Ga2InSb3 (space group I-4m2, #119), under 3 GPa pressure / r²SCAN / volume change -5.166 %
Hg4BeSeTe4 (space group R3m) / PBEsol / minimum optical phonon frequency ω_min at the Γ point (imaginary modes negative) 16.28 cm⁻¹
Mg2Sc6N (space group Fm-3m) / PBEsol (remark: doubtful: the average over energy may be far from the value at the Fermi level itself, and can even change the other way) / mean density of states in a window of roughly ±0.2 eV centred on EF 1.130 states/eV per atom
stannite SnHgCu2Se4 (space group I-42m, #121), under +1.5% shear between [001] and [110] / LDA / strain energy per atom 0.533 meV/atom / shear stress 0.482 GPa
IrScLiSb (space group F-43m, #216) / vdW-DF3-opt1 / cell volume per atom 16.4 Å^3/atom
Ge3HfO8 (space group P2/m, #10) / r²SCAN (remark: without LO-TO splitting) / highest Γ-point phonon frequency 843 cm⁻¹
PbGe2Si5 (space group I-42m) / HSE06 / enthalpy of formation 0.15 eV per atom
titanium sesquioxide (Ti2O3) (space group C2/m, #12) / AM05+U / computed bandgap energy 0.00 eV [experiment: Ti2O3 (corundum, R-3c): band gap = 0.2 eV (298 K)]
Ir2WTiY (space group I-4m2, #119) / MS-B86bl / cell volume per atom 19.2 Å^3/atom
Rh3Zn (space group P-6m2, #187) / r²SCAN / in-plane ρλ product 5.492 10⁻¹⁶ Ω m² / ρ0 × λ (∥ c) 10.45 10⁻¹⁶ Ω m²
GaRu2Cr (space group Fm-3m, #225) / PBEsol / computed bandgap energy 0.00 eV
Ag2BeGeS4 (space group I-42m, #121) / LDA / cell volume per atom 18.6 Å^3/atom
TaIrSi (space group F-43m) / HSE06 / computed min. direct gap 2.279 eV
ZrBaN2 (space group P4/nmm, #129), under 8 GPa pressure / BLYP / computed min. direct gap 1.149 eV [experiment: ZrBaN2 (P4/nmm) at ambient pressure: smallest direct gap = 1.99 eV (298 K, diffuse reflectance)]
SnGe2SeTe2 (space group P3m1, #156) / LDA / hole effective mass mh* harmonically averaged over directions 0.105 m0 / G_VRH 31.53 GPa / Hill Young's modulus EH 76.58 GPa / elastic stiffness constant C11 104.2 GPa / elastic stiffness constant C12 22.95 GPa
1T-PdSe2 (space group P-3m1), at 10 GPa / r2SCAN-L / cell volume per atom 18.3 Å^3/atom [experiment: PdSe2 (Pbca) at ambient pressure: volume = 21.20 Å³/atom (diffraction)]
CoKSe2 (space group R3m, #160) / PBEsol / hole effective mass mh* harmonically averaged over directions 2.240 m0 / G_VRH 33.99 GPa / Hill Young's modulus EH 85.72 GPa / elastic stiffness constant C11 122.5 GPa / elastic stiffness constant C12 43.13 GPa
BiAl2SbTe4 (space group P2/m, #10) / MS2 / cell volume per atom 26.8 Å^3/atom
AlGa3N3P (space group R3m, #160) / MACE-MPA-0 (machine-learned potential) / minimum optical phonon frequency ω_min at the Γ point (imaginary modes negative) 127.6 cm⁻¹
Zn2KRbP2 (space group P-3m1, #164) / PBEsol / electron effective mass m* 0.14 m0
GaZnAuTi (space group Pmmm, #47) / PBEsol / transverse acoustic velocity vT in polycrystalline form 2.357 km/s / elastic Debye temperature θD 316.1 K
Zn2SiO4-III (space group Pnma), -1% biaxial strain in the (010) plane / r²SCAN / strain energy per atom 0.943 meV/atom / mean in-plane stress σ∥ (positive = tensile) -1.224 GPa
MnLaSbO6 (space group P312, #149), -1% isotropic strain within the (10-10) plane / B3PW91 / computed bandgap energy 4.34 eV
Co4Ca2B4ON (space group Cmmm, #65), uniaxial strain ∥ [100]: +2.4%, transverse dimensions constant / PBEsol / minimum optical phonon frequency ω_min at the Γ point (imaginary modes negative) 165.2 cm⁻¹
TiHf2SiC4 (space group P3m1, #156), under 4 GPa pressure / HSE06 / computed min. direct gap 1.793 eV
Tl2MgSeSTe2 (space group P1, #1) / PBEsol / hole effective mass mh* harmonically averaged over directions 0.088 m0 / G_VRH 11.96 GPa / Hill Young's modulus EH 31.03 GPa / Poisson's ratio νH in the Hill approximation 0.297 / polycrystalline longitudinal sound velocity 2.612 km/s
TaW2Si6 (space group Fmmm, #69) / r2SCAN+SOC / mean density of states in a window of roughly ±0.2 eV centred on EF 0.246 states/eV per atom
ZrSc4 (space group I4/m, #87) / r²SCAN / enthalpy of formation 0.04 eV per atom
Cd3S2Se (space group R3m) / PBEsol (remark: without LO-TO splitting) / highest Γ-point phonon frequency 289 cm⁻¹
SrSbO3 (space group R-3, #148) / HSE06 / maximum zone-centre vibrational frequency of the computational cell 658.3 cm⁻¹
As4Se5 (space group P2_1/m, #11) / rVV10 / G_VRH 8.76 GPa / Hill Young's modulus EH 22.76 GPa / Poisson's ratio νH in the Hill approximation 0.299
TaLaAsO (space group P4/nmm, #129) / PBEsol / enthalpy of formation -1.90 eV per atom